Simulation summary

- orthorhombic copper(I) iodide (Cmcm): HSE06 calculated lowest direct bandgap 2.94 eV, calculated fundamental gap including spin–orbit effects 2.75 eV [experiment: CuI (F-43m): band gap = 2.95 eV; CuI (zincblende, F-43m): band gap = 3.1 eV]